| compound | space group | system | experiment | functional | remark | result |
|---|---|---|---|---|---|---|
| rhombohedral Ba$_4$HfO$_6$ | R$\bar{3}$c | - | - | r2SCAN | - | electron Frohlich coupling 6.07; hole Frohlich coupling 3.97; hole polaron binding 225 meV; hole polaron mass 4.1 m_e; mean longitudinal polar phonon 54 meV |
| orthorhombic Ba$_2$Si | Pnma | - | - | r2SCAN | - | mean phonon frequency (Ba) 68 cm-1; mean phonon frequency (Si) 170 cm-1 |
| monoclinic CrMo$_2$Se$_4$S$_2$ | Pc | calculated at 300 K | - | r2SCAN+rVV10 | - | median speed (heat carriers along the worst direction) 1.4 km/s; median lifetime (heat carriers along the worst direction) 130 ps |
| orthorhombic Sr$_2$ZnP$_2$ | Cmc2$_1$ | - | - | r2SCAN and r2SCAN+rVV10 | signs depend on the cell's orientation | Pockels coefficient (r13) 0.88 pm/V; Pockels coefficient (r23) 0.85 pm/V; Pockels coefficient (r42) -0.58 pm/V; Pockels coefficient (r33) -0.53 pm/V; Pockels coefficient (r51) 0.13 pm/V |
| Gd2Cl3 | C2/m | - | - | r2SCAN+rVV10 and HSE06 | - | static dielectric constant 9.7 |
| NaAlF4 | Cmcm | holes | - | r2SCAN with spin–orbit coupling | - | Seebeck coefficient at 300 K (doping 1e+18 per cm³) 752 μV/K; Seebeck coefficient at 300 K (doping 1e+19 per cm³) 554 μV/K; Seebeck coefficient at 300 K (doping 1e+20 per cm³) 356 μV/K; Seebeck coefficient at 300 K (doping 1e+21 per cm³) 160 μV/K |
| rhombohedral NiF$_3$ | R$\bar{3}$ | - | - | r2SCAN+U | - | highest mode slope 6.2 cm-1/GPa; highest mode Gruneisen parameter 0.52; least Gruneisen parameter of modes from 50 cm-1 0.31; bulk modulus 53 GPa |
| tetragonal TiSnO$_4$ | I4$_1$md | - | - | r2SCAN | - | band gap's slope at 300 K (by vibrations at a fixed lattice) -0.21 meV/K; band gap's zero point shift (by vibrations at a fixed lattice) -401 meV; band gap's shift at 300 K (by vibrations at a fixed lattice) -419 meV |
| tetragonal Nb$_2$Co$_2$GaBi | I$\bar{4}$2d | - | - | r2SCAN | - | rms displacement along one axis at 298 K (Nb) 0.061 Å; rms displacement along one axis at 298 K (Co) 0.062 Å; rms displacement along one axis at 298 K (Ga) 0.070 Å; rms displacement along one axis at 298 K (Bi) 0.061 Å |
| monoclinic Ba$_2$Sb$_2$O$_5$ | P2$_1$/c | - | - | r2SCAN | - | mean phonon frequency (Ba) 97 cm-1; mean phonon frequency (Sb) 162 cm-1; mean phonon frequency (O) 341 cm-1 |
| trigonal BaMgO$_2$ | P3$_1$21 | calculated at 600 K | - | r2SCAN | - | lattice thermal conductivity 2.3 W/(m K); isotopically pure lattice thermal conductivity 2.3 W/(m K); lattice thermal conductivity in 100 nm grains 1.9 W/(m K); lattice thermal diffusivity 1.0 mm²/s; isochoric heat capacity 2.31 MJ/(m³ K); heat capacity weighted anharmonic linewidth percent of frequency 5.1 |
| vacancy-ordered double perovskite Rb$_2$SnBr$_6$ | - | - | - | HSE06 | - | electronic permittivity 3.30; refractive index 1.82; birefringence 0.000; reflectance below the gap 0.084; electronic polarisability 30.7 Å³ per formula unit |
| SrGaIrO5 | C2/c | - | - | r2SCAN | without LO-TO splitting | highest zone-center phonon frequency 767 cm⁻¹ |
| Er2CuB4O10 | #14 | - | - | r2SCAN | - | rms displacement along one axis at 298 K (Er) 0.058 Å; rms displacement along one axis at 298 K (Cu) 0.067 Å; rms displacement along one axis at 298 K (B) 0.059 Å; rms displacement along one axis at 298 K (O) 0.065 Å |
| hexagonal KZnP | P6$_3$/mmc | - | volume 24.48 Å³/atom (diffraction) | r2SCAN | - | volume 24.2 Å³ per atom |
| Ca2VO3(AsO4) | Cm | electrons | - | HSE06 with spin–orbit coupling | The electrons are so heavy that they may hop rather than move in bands, which the calculation assumes | Seebeck coefficient at 900 K (doping 1e+18 per cm³) -864 μV/K; Seebeck coefficient at 900 K (doping 1e+19 per cm³) -666 μV/K; Seebeck coefficient at 900 K (doping 1e+20 per cm³) -467 μV/K; Seebeck coefficient at 900 K (doping 1e+21 per cm³) -267 μV/K |